Simulation summary

[DFT (PBE)] CoNiW2 (space group Pmmm): formation energy = 0.05 eV/atom
[PBEsol+D3(BJ)] CuSnO2 (space group P4/nmm): density of states within about 0.2 eV of the Fermi level = 0.396 states/eV per atom
[PW91] CsCl-type RhY, at 4 GPa (remark: without LO-TO splitting): highest zone-center phonon = 149 cm-1
[PET-OMAD-S (machine-learned potential)] cesium chloride (space group Pm-3m), -1.5% biaxial strain parallel to (110): lowest optical phonon at the zone centre (negative if imaginary) = 88.23 cm⁻¹
[optB88-vdW] GeSiTaZr (space group Pmmm): density of states within about 0.2 eV of the Fermi level = 0.469 states/eV per atom
[PET-OMat-S (machine-learned potential)] ordered AlP0.5As0.5 (space group P3m1): volume = 22.2 Å³/atom
[DFT (PBE)] ScAlO3 (space group I4/mcm): volume = 9.6 Å³/atom [experiment: ScAlO3 (Pnma): volume = 9.30 Å³/atom (diffraction)]
[DFT (r2SCAN)] Be2ZnCl6 (space group C222) (remark: doubtful): hole mass (harmonic mean over directions) = 2.551 m_e
[PET-OMat-S (machine-learned potential)] Cr2WMoN4 (space group Cm), +2.4% biaxial strain in the (100) plane: energy relative to the unstrained cell = 15.26 meV/atom, mean in-plane stress, positive in tension = 10.00 GPa
[DFT (LDA)] orthorhombic platinum silicide (space group Pnma), +2% biaxial strain parallel to (001): density of states within about 0.2 eV of the Fermi level = 0.226 states/eV per atom, energy relative to the unstrained cell = 10.37 meV/atom, mean in-plane stress, positive in tension = 5.499 GPa
[PET-OMAD-S (machine-learned potential)] ordered ZnS0.5Se0.5 (space group P3m1): formation energy = -0.74 eV/atom
[MACE-MPA-0 (machine-learned potential)] ordered Ta0.5Nb0.5Fe2Al (space group R-3m): volume = 13.0 Å³/atom
[DFT (r2SCAN)] Ca2Ge (space group P63/mmc) (remark: doubtful: it includes the strain energy of another functional's geometry): formation energy = -0.65 eV/atom
[rev-vdW-DF2] AsB2Ga2N3 (space group R3m), at 1 GPa: density of states within about 0.2 eV of the Fermi level = 0.094 states/eV per atom
[DFT (LDA)] Ge2SbScTe5 (space group P3m1), shear strain of +1.5% between the [11-20] and [0001] directions: hole mass (harmonic mean over directions) = 0.109 m_e
[BLYP] CoFeMnNi5 (space group Pmm2): magnetic moment = 1.28 μB/atom